DFT results

hexagonal TaMo2ReS8 (space group P-6m2) by PBE+D3(BJ) → calculated band gap 0.00 eV
monoclinic SiO2 (space group C2/c), -4.5% [010] uniaxial strain by GLLB-SC → calculated band gap 10.00 eV; vs expt.: unstrained SiO2 (phase not stated): band gap = 8.6 eV (bulk)
trigonal MgCdZnO3 (space group P3m1), (11-20) plane strained biaxially by +1% by LDA → calculated band gap 0.92 eV
α-LiAlO2 (space group R-3m) by SCAN → calculated band gap 6.98 eV
hexagonal VSiC2 (space group P63mc), -2.25% strain along [1-100], no Poisson relaxation by r2SCAN+rVV10 → calculated band gap 0.00 eV
half-Heusler TaFeSb (space group F-43m) by GW (G0W0 from PBE) → calculated band gap 0.55 eV; vs expt.: band gap = 0.53 eV (room-temperature FTIR reflectance)
rhombohedral LuCoMnO4 (space group R3m), (0001) plane strained biaxially by -3% by PBE → calculated band gap 0.00 eV
trigonal ordered Ge0.5Si0.5O2 (space group P-3m1), in the unit cell of SnSiO4 by HSE06 → calculated band gap 3.18 eV
orthorhombic TiSi2O6 (space group C222), -2.4% strain along [010], no Poisson relaxation by HSEsol → calculated band gap 5.97 eV
orthorhombic Ca3GeS (space group Imma), -3% [010] uniaxial strain by HSE06@PBE → calculated band gap 0.96 eV
Mo2S3Se, sheet, +0.5% biaxial strain in its plane by MS2 → calculated band gap 1.67 eV
tetragonal Pb2HfSnO6 (space group I4mm) by HSE06@PBE → calculated band gap 3.49 eV
cubic ordered AlAs0.25P0.75 (space group P-43m) by PBE → calculated band gap 1.31 eV
cubic Sn7C (space group P-43m) by PBEsol → calculated band gap 0.00 eV
Mg2Hg3Zn3S8 (space group P3m1), -1% biaxial strain in the (0001) plane by HSE06@PBE → calculated band gap 1.24 eV
tetragonal CsN2 (space group I4/mmm), in the unit cell of CsO2 by LDA → calculated band gap 0.00 eV